crystal	space group	case	theory	remark	result	measured
TiW	No. 35	-	WC	-	computed electronic band gap 0.00 eV	-
Ag$_{2}$HgSnS$_{2}$TeSe	No. 8	-	r2SCAN+D3(BJ)	-	enthalpy of mixing ΔH$_{mix}$ from the Fmm2 end members Ag$_{2}$HgSnS$_{2}$Se$_{2}$ and Ag$_{2}$HgSnS$_{2}$Te$_{2}$ -1.494 meV/atom	-
Mg$_{5}$NbO$_{6}$	No. 12	-	r2SCAN	doubtful: a missing or small moment may come from starting with too little spin, or none	near-Fermi-level density of states (DOS, window half-width ≈ 0.4 eV) 0.573 states/eV per atom	-
Ca$_{2}$ThS$_{4}$	No. 65	uniaxial strain ε = -4.5% along [001]	r2SCAN+D3(BJ)-ATM	-	volume 26.5 Å³ per atom	-
TaCo2Sb2	P-3m1	-	HSE06	-	computed electronic band gap 0.00 eV	-
ordered Mo$_{0.5}$W$_{0.5}$Se$_{1.75}$S$_{0.25}$	No. 8	uniaxial strain ε = -0.5% along [001]	HSE06+D3(BJ)	-	computed smallest direct gap 1.544 eV	-
CsRb2Ir3Te6	Cm	-	optB88-vdW	-	computed electronic band gap 0.80 eV	-
NiAs-type AlAs	P63/mmc	-1.2% biaxial strain in the (0001) plane	LDA	-	near-Fermi-level density of states (DOS, window half-width ≈ 0.2 eV) 0.221 states/eV per atom; Fermi-surface average of v$_{F}$ 6.234 10⁵ m/s; strain energy E$_{s}$ 2.158 meV/atom; average in-plane normal stress (+ tensile, − compressive) -1.883 GPa	-
BeOsPb	I4mm	-	N12	-	minimum optical phonon frequency ω$_{min}$ at the Γ point (imaginary modes negative) 69.20 1/cm	-
Ga$_{2}$O$_{3}$	No. 148	under 9 GPa pressure	GFN1-xTB (tight binding)	-	volume 10.1 Å³ per atom	Ga2O3 (C2/m) at ambient pressure: volume 10.44 Å³/atom (273 K, diffraction)
CdSnO$_{3}$	No. 11	uniaxial strain ∥ [010]: -2.25%, transverse dimensions constant	PBEsol	-	minimum optical phonon frequency ω$_{min}$ at the Γ point (imaginary modes negative) 52.26 1/cm	-
ordered Ba$_{0.5}$Sr$_{0.5}$Cu$_{2}$O$_{2}$	No. 119	-	LDA	-	enthalpy of mixing ΔH$_{mix}$ from the I41/amd end members BaCu$_{2}$O$_{2}$ and SrCu$_{2}$O$_{2}$ 9.223 meV/atom	-
TiNbIn$_{2}$	No. 123	-	HSE06	doubtful: it includes the strain energy of another functional's geometry	formation energy per atom -0.16 eV per atom	-
MgCd$_{2}$C$_{3}$N$_{6}$	No. 12	-	LDA	-	hole eff. mass (directional harmonic avg.) 0.823 m0; enthalpy of mixing ΔH$_{mix}$ from the R-3m end members MgCN$_{2}$ and CdCN$_{2}$ 1.927 meV/atom	-
Mg2ZnCdS4	I-4	-	MACE-MPA-0 (machine-learned potential)	-	volume 23.1 Å³ per atom	-
chalcopyrite CuTlTe$_{2}$	-	-1.5% biaxial (001) strain at constant perpendicular cell length	PET-MAD-S 1.6 (machine-learned potential)	without LO-TO splitting	maximum zone-center phonon frequency (no LO-TO splitting) 192 1/cm	-
ordered In$_{0.5}$Ga$_{0.5}$S$_{0.5}$Se$_{0.5}$	No. 186	-	SG4	-	electron band mass 0.16 m0	-
ordered AlP$_{0.25}$As$_{0.5}$Sb$_{0.25}$	No. 121	-	LDA	-	electron band mass 0.21 m0	-
CrMo$_{3}$Ru$_{2}$	No. 166	biaxially strained by +2.4% in the (11-20) plane	MACE-MPA-0 (machine-learned potential)	without LO-TO splitting	maximum zone-center phonon frequency (no LO-TO splitting) 219 1/cm	-
TlSnF3	R-3	-	r2SCAN+rVV10	-	elastic tensor component C$_{13}$ 19.77 GPa; elastic tensor component C$_{33}$ 38.05 GPa; elastic tensor component C$_{44}$ 3.29 GPa; Hill-averaged Poisson ratio 0.454; polycrystalline longitudinal elastic wave velocity v$_{l}$ 2.106 km s⁻¹; isotropic aggregate V$_{S}$ 0.611 km s⁻¹	-
ordered Si$_{1.75}$Ge$_{1.25}$P$_{4}$	No. 1	-	r2SCAN	-	ρ 2.961 g/cm3; ⟨d$_{NN}$⟩ 2.252 Å; lattice parameter along the a axis 7.126 Å; b-axis length 9.754 Å; unit-cell parameter c 9.780 Å; mean bond length at the Si site for 4-fold coordination 2.253 Å	-
TiAg$_{2}$	No. 191	-	BEEF-vdW	-	compression modulus 96 GPa	-
ordered AgBr$_{0.2}$I$_{0.8}$	No. 139	-	GFN1-xTB (tight binding)	-	computed smallest direct gap 2.686 eV	-
LiAgAlGaS4	I-4	-	r2SCAN	-	direction-averaged optical dielectric constant 4.965; zero-frequency electronic refractive index (directional average) 2.228; birefringence Δn (n$_{e}$ − n$_{o}$) 0.018	-
Mg$_{2}$PtGaO$_{6}$	No. 146	-	r2SCAN-L	-	computed electronic band gap 0.00 eV	-
RuPtO$_{4}$	No. 65	biaxially strained by +1.2% in the (001) plane	HSE06	doubtful: the run may have ended in a false, metastable or unconverged electronic or spin state	computed electronic band gap 0.00 eV	-
Nb$_{6}$C$_{2}$O$_{3}$N	No. 8	-	PBEsol	-	formation energy per atom -1.34 eV per atom	-
YAgO	No. 129	-	PBEsol	-	compression modulus 79 GPa	-
AgAlSTe	No. 9	-	rev-vdW-DF2	-	electron band mass 0.15 m0	-
PdTe$_{2}$Se$_{3}$	No. 6	-	HSE06	-	formation energy per atom -0.14 eV per atom	-
half-Heusler YPdSb	-	-	PET-OMAD-S+D3(BJ) (machine-learned potential)	-	mean κ$_{lat}$ (T = 300 K) 9.636 W m-1 K-1; isotopically pure lattice thermal conductivity κ$_{pure}$ at 300 K, averaged over x, y and z 9.816 W m-1 K-1	thermal conductivity 2.4 W/(m K) (300 K, lattice part)
TiMoS$_{3}$Te	No. 156	-	mBEEF	doubtful: it includes the strain energy of another functional's geometry	formation energy per atom -0.88 eV per atom	-